{"compound": "MgCd3O4", "space_group": "P-4m2", "method": "SCAN", "computed smallest direct gap [eV]": 0.523}
{"compound": "Ca3SnF2", "space_group": "Cmcm", "system": "+1.6% biaxial strain in the (001) plane, other dimensions held", "method": "GGA-PBEsol", "lowest optical phonon at the zone centre (negative if imaginary) [cm⁻¹]": 51.67}
{"compound": "Re2CoSn3", "space_group": "Cmmm", "system": "on the lattice of Mn2CoSn3", "method": "PBEsol+SOC", "remark": "doubtful: the result may owe much to the strain of another method's geometry", "density of states within about 0.2 eV of the Fermi level [states/eV per atom]": 1.016, "largest spin moment on one atom [μB]": 0.730}
{"compound": "YCuS2", "space_group": "R-3m", "method": "GGA-PBEsol", "volume [Å³ per atom]": 25, "experimental value": "YCuS2 (Pnma): volume = 21.06 Å³/atom (diffraction)"}
{"compound": "TeSe3O12", "space_group": "P2", "system": "+4.5% shear strain between [001] and [010]", "method": "r²SCAN", "remark": "without LO-TO splitting", "highest zone-center phonon [cm⁻¹]": 781}
{"compound": "V3Ni2", "space_group": "I4/mmm", "system": "+2% uniaxial strain along [001]", "method": "GGA-PBEsol", "remark": "without LO-TO splitting", "highest zone-center phonon [cm⁻¹]": 296}
{"compound": "PtBr2ClI", "space_group": "C2/m", "method": "rVV10", "computed band gap [eV]": 0.4}
{"compound": "Ba4Zn3HgAs4", "space_group": "P1", "method": "MACE-MPA-0 (machine-learned potential)", "lowest optical phonon at the zone centre (negative if imaginary) [cm⁻¹]": 39.33}
{"compound": "Sc2S", "space_group": "P-3m1", "system": "+1.2% uniaxial strain along [1-100]", "method": "r²SCAN", "mean transverse strain [%]": -0.307}
{"compound": "AgCuAl2Te4", "space_group": "I-42m", "method": "PET-OMat-S+D3(BJ) (machine-learned potential)", "volume [Å³ per atom]": 28}
{"compound": "LaZnInGa2", "space_group": "Imm2", "method": "HSE06", "density of states within about 0.2 eV of the Fermi level [states/eV per atom]": 0.192}
{"compound": "LuSc3B8", "space_group": "P6/mmm", "method": "PET-OMat-S (machine-learned potential)", "elastic constant C44 [GPa]": 181.6, "highest zone-centre vibration of the computed cell [cm⁻¹]": 767.3, "energy of mixing from ScB2 and LuB2 in the P6/mmm structure [meV/atom]": 8.829, "Poisson's ratio (Hill average)": 0.105, "longitudinal speed of sound in a polycrystal [km/s]": 8.941, "transverse speed of sound in a polycrystal [km/s]": 5.941}
{"compound": "YCuIn", "space_group": "P6_3/mmc", "method": "SCAN+rVV10", "density of states within about 0.2 eV of the Fermi level [states/eV per atom]": 0.508}
{"compound": "Zr2GaN", "space_group": "P6_3/mmc", "method": "GGA-PBEsol", "remark": "without LO-TO splitting", "highest zone-center phonon [cm⁻¹]": 531}
{"compound": "BaSnS3", "space_group": "R-3c", "method": "r²SCAN", "computed smallest direct gap [eV]": 0.523}
{"compound": "stannite Cu2CdGeSe4", "space_group": "I-42m", "system": "-0.8% uniaxial strain along [100]", "method": "GGA-PBEsol", "lowest optical phonon at the zone centre (negative if imaginary) [cm⁻¹]": 43.73}